GGA-PBEsol gives Ir3Al (space group I4/mcm) (at 5 GPa) an atomic volume of 14 A^3/atom. GGA-PBEsol gives Ti3TaCN (space group Amm2) an atomic volume of 13 A^3/atom. AM05 predicts that orthorhombic Ti2V2CN3 (space group #65) (+2.4% [001] uniaxial strain) has a density of states within about 0.2 eV of the Fermi energy of 0.492 states/eV per atom. r²SCAN predicts that BiInF6 (space group P-3) has an atomic volume of 16 A^3/atom. PBEsol+DMFT gives tetragonal HfNbCoSi2 (space group #119) a largest screened d-shell local moment in the paramagnetic phase of 0.362 μ_B, a maximum equal-time d-shell moment of 1.750 μ_B and a quasiparticle mass renormalisation of 1.263. HISS gives monoclinic AuAg (space group #11) a calculated band gap of 0.0 eV. GGA-PBEsol gives orthorhombic Sc2Pt3Pd3 (space group #47) a reflectivity R(λ = 589 nm) of 60.48 %, an index of refraction n for 589 nm light of 5.485, an extinction coefficient at 589 nm of 3.669 and an extinction coefficient at 193 nm of 2.006. GFN1-xTB (tight binding) predicts that orthorhombic Ge5Si4C (space group #44) (at p = 10 GPa) has an atomic volume of 19 A^3/atom. TASK predicts that tetragonal IrPtNi3Al5 (space group #99) (ε_biax = +1.2% in the (001) plane) has a density of states within about 0.2 eV of the Fermi energy of 0.305 states/eV per atom. HSE gives ZrNi2In5 (space group I4/mmm) (+1.5% biaxial strain in the (001) plane) a density of states within about 0.2 eV of the Fermi energy of 0.280 states/eV per atom. OFR2 gives tetragonal Cd4SSe2Te (space group #123) (at p = 3 GPa) a density of states within about 0.2 eV of the Fermi energy of 0.128 states/eV per atom. GGA-PBEsol predicts that tetragonal RhFe (space group #141) has an atomic volume of 13 A^3/atom. When RhFe (Pm-3m) is measured, the volume is 13.41 Å³/atom (diffraction). GGA-PBEsol predicts that tetragonal W2B (ditungsten boride) (space group #140) has a density of states within about 0.2 eV of the Fermi energy of 0.578 states/eV per atom. r²SCAN gives α-calcium fluoride (ε_biax = -1.5% in the (110) plane) an atomic volume of 13 A^3/atom. As measured, unstrained CaF2 (Fm-3m) has a volume of 13.59 Å³/atom (diffraction). MACE-MPA-0 (machine-learned potential) gives rhombohedral Sr2CoGe (space group #160) (same cell size and shape as Sr2IrGe) a compression modulus of 17 GPa. PBEsol0 gives orthorhombic SnGeO4 (space group #65) a calculated band gap of 3.3 eV. DFT-LDA predicts that monoclinic MnPdSeS3 (space group #8) (+1.6% [010] uniaxial strain) has a net spin moment of 0.4 μB/atom. GGA-PBEsol predicts that FePt3Pd3 (space group Cm) has an atomic volume of 14 A^3/atom. MACE-MPA-0 (machine-learned potential) predicts that rhombohedral Hg7Se5Te2 (space group #160) has a ΔE_f of -0.2 eV/atom. PBEsol+DMFT predicts that cubic TiFe2Ga (space group #225) (ε_biax = +0.75% in the (001) plane) has a calculated band gap of 0.0 eV. WC predicts that orthorhombic Ge3Si (space group #51) (remark: doubtful: it includes the strain energy of another functional's geometry) has a ΔE_f of 0.0 eV/atom. vdW-DF2 predicts that tetragonal LiBa2CuO4 (space group #123) has an atomic volume of 17 A^3/atom. SCAN+rVV10 predicts that cubic MnAg3 (space group #221) (remark: not the ground state) has a ΔE_f of 0.1 eV/atom. BEEF-vdW predicts that trigonal Ga5AlN3As3 (space group #156) (ε_biax = +2.4% in the (0001) plane) has a density of states within about 0.4 eV of the Fermi energy of 0.104 states/eV per atom.